compound & symmetry & system & expt. & method & remark & result \\
\hline
CrMo$_{3}$N$_{4}$ & #12 & pressure: 5 GPa & - & PBEsol & - & volume 9.2 Å³/atom \\
CoPt & Pm-3m & - & CoPt (P4/mmm): ordered moment = 1.7 μB (for Co, on a powder) & PBEsol & - & density of states within about 0.2 eV of the Fermi level 1.711 states/eV per atom; mean Fermi velocity 2.374 10⁵ m/s; spin polarisation near the Fermi level -86.42 %; largest spin moment on one atom 1.986 μB \\
CoFeK$_{2}$Se$_{4}$ & #5 & - & - & MACE-MPA-0 (machine-learned potential) & without LO-TO splitting & highest zone-center phonon 256 cm-1 \\
ordered Ge$_{0.75}$Sn$_{0.25}$ & #115 & biaxially strained by +2% in the (100) plane, cell otherwise fixed & - & PBE & - & density of states within about 0.2 eV of the Fermi level 0.084 states/eV per atom; energy relative to the unstrained cell 7.601 meV/atom; mean in-plane stress, positive in tension 2.270 GPa \\